DFT results

A neutral Te-site vacancy (VTe) in cadmium telluride (CdTe) [P3m1] (36-atom cell, Cd-rich) was studied in PET-OMat-S (machine-learned potential), where its energy of formation equals 1.57 eV.

Within MACE-MPA-0 (machine-learned potential), the (110) surface of CoPtNiAl3 [C2/m] (9.7 Å film) is found to have a surface energy per unit area of 1.53 J m⁻².

Within DFT (r2SCAN), the (110) facet of silver indium telluride (AgInTe2) [I-42d] (6.8 Å film) is found to have a calculated energy gap of 1.28 eV. In the lab, bulk AgInTe2 (chalcopyrite, I-42d) shows a band gap of 0.96 eV.

Within optB88-vdW, the (100) surface of CoNiSi4 [C2/m] (18.6 Å film) is found to have an electron work function of 4.97 eV.

Neutral interstitial Cu (Cu_i) in germanium nitride (Ge3N4) [I-43d] (28-atom cell) was studied in PBE+D3, where its calculated largest gap near EF equals 2.037 eV and its calculated gap between the highest occupied and lowest unoccupied levels equals 0.000 eV.

Within rSCAN, In substituting for Cd in CdSnSb2 [R3m] (1 in 7) (remark: doubtful: it includes the strain energy of another functional's geometry) is found to have a substitutional energy of -0.26 eV.

A 2D form of Hf2Sn2S3Se5 [Cm] (1 layer) was studied in PBE+D3(BJ) (remark: doubtful), where its ionisation energy equals 5.97 eV.

Within AM05, Fe5PtNi4 [Pmmm] is found to have a density of states within about 0.2 eV of the Fermi energy of 0.650 states/eV per atom, a spin polarization P close to the Fermi level of -44.78 % and a largest on-site spin moment of 2.708 Bohr magnetons.

The (010) surface of Pd2SiGe [Pmc21] (6.2 Å film) was studied in DFT (r2SCAN), where its surface energy per unit area equals 1.62 J m⁻².

Within SevenNet-0 (machine-learned potential), a substitutional P impurity at the O site (PO) in α-lithium aluminum oxide (under -0.75% of biaxial strain in the (0001) plane ({111} on the underlying cubic axes), 1 in 14) is found to have a substitutional energy of 8.89 eV.

A 2D form of ZrSnS2Se2 [Cm] (2 layers) was studied in DFT-LDA (remark: doubtful), where its electron work function equals 6.27 eV.

tungsten sulfoselenide (WSeS) [P-6m2] was studied in DFT-LDA, where its calculated largest gap near EF equals 0.565 eV and its calculated gap between the highest occupied and lowest unoccupied levels equals 0.565 eV. When WSeS (P3m1) is measured, the optical gap is 1.9 eV (film, 1 layer, 0 K, photoluminescence).

A sheet of SnGeBi4Se8 [Cm] (1 layer) was studied in r2SCAN+D3(BJ), where its mean nearest-neighbour distance equals 2.817 Å, its vertical height h between the lowest and highest atoms equals 10.90 Å, its a-axis lattice constant equals 4.083 Å and its unit-cell parameter b equals 7.072 Å.

A 2D form of SbGaSe2Te [R3m] (2 layers) was studied in PBEsol+D3, where its density of states at the Fermi level equals 0.156 states/eV per atom.

Within PET-OMat-S (machine-learned potential), the (0001) surface of hcp Tc [P63/mmc] (8.8 Å film) is found to have a surface energy per unit area of 2.12 J m⁻².

Within DFT (PBEsol), a substitutional Al impurity at the Sn site (AlSn) in HfZrGeSnO8 [I-4] (1 in 4) is found to have an a-axis lattice constant of 4.955 Å, a lattice parameter c of 10.49 Å, an average distance from the impurity site to the 4 nearest atoms of 1.836 Å and a ΔV_atom/V_atom of -1.185 %.

ordered Si0.5Sn0.5 [Ama2] was studied in PET-OMat-S (machine-learned potential), where its mean atomic volume equals 27.9 Å3/atom.

Hf3ZrCN3 [Cm] was studied in DFT (PBE), where its density of states within about 0.4 eV of the Fermi energy equals 0.268 states/eV per atom.

C54 titanium disilicide (under +2.4% of biaxial strain in the (001) plane) was studied in DFT (PBE), where its density of states within about 0.4 eV of the Fermi energy equals 0.361 states/eV per atom.

AsTaO4 [Pnna] was studied in DFT (PBE) (remark: doubtful), where its conduction-band effective mass equals 0.89 m_0.

WMoSe2Te2 [Pmn21] was studied in PET-OMat-S+D3(BJ) (machine-learned potential), where its mean atomic volume equals 23.0 Å3/atom.

The (110) facet of lithium nitride hydride (Li4NH) [I41/a] (5.1 Å film) was studied in LAK, where its CBM depth below vacuum equals 1.64 eV.

Within DFT-LDA, the (001) facet of α-cristobalite-like carbon dioxide [P41212] (4.2 Å film) is found to have a CBM depth below vacuum of 4.19 eV.

Within DFT-LDA, NbMoS4 [Cm] is found to have a density of states within about 0.2 eV of the Fermi energy of 0.537 states/eV per atom.

Within DFT (PBEsol), the (11-20) facet of CuPt-type In0.5Al0.5P (6.0 Å film) is found to have a calculated energy gap of 0.56 eV. As measured, In0.5Al0.5P (alloy, F-43m) has a smallest direct gap of 2.61 eV (film, 6e+17 carriers per cm³, p-type cladding layer in laser structure, photoreflectance).

A 2D form of lead(II) bromide (PbBr2) [P3m1] (4 layers) was studied in HSE06@PBE, where its calculated direct gap Eg,dir equals 3.382 eV. Experiment gives bulk PbBr2 (Pnma) a band gap of 4.1 eV (8 K, two-photon excitation spectroscopy).

Within rSCAN, rutile tin dioxide [P42/mnm] is found to have a calculated largest gap near EF of 1.635 eV and a calculated gap between the highest occupied and lowest unoccupied levels of 1.635 eV. Measurements on it find a band gap of 3.6 eV (tetragonal).

CsKPdCl4 [Imma] was studied in PET-OMAD-S (machine-learned potential), where its ΔEf equals -1.42 eV atom⁻¹.

Within PW91, Ta2NbC3 [I4/mmm] is found to have a density of states within about 0.2 eV of the Fermi energy of 0.283 states/eV per atom.

Within EAM (force field), Co2Ni3CuAl6 [Pmm2] is found to have a mean atomic volume of 13.3 Å3/atom.

Within DFT-LDA, the (110) facet of AuPdZn2 [Fm-3m] (8.8 Å film) (remark: doubtful: it includes the strain energy of another functional's geometry) is found to have a surface energy per unit area of 1.68 J m⁻².

TaSi3C4 [P3m1] was studied in PET-OMat-S (machine-learned potential), where its isotropic shear modulus μ (Hill approximation) equals 115.1 GPa, its polycrystalline Young's modulus (Hill) equals 289.5 GPa, its C11 equals 398.8 GPa, its C12 equals 108.6 GPa, its C13 equals 80.87 GPa and its C33 equals 452.6 GPa.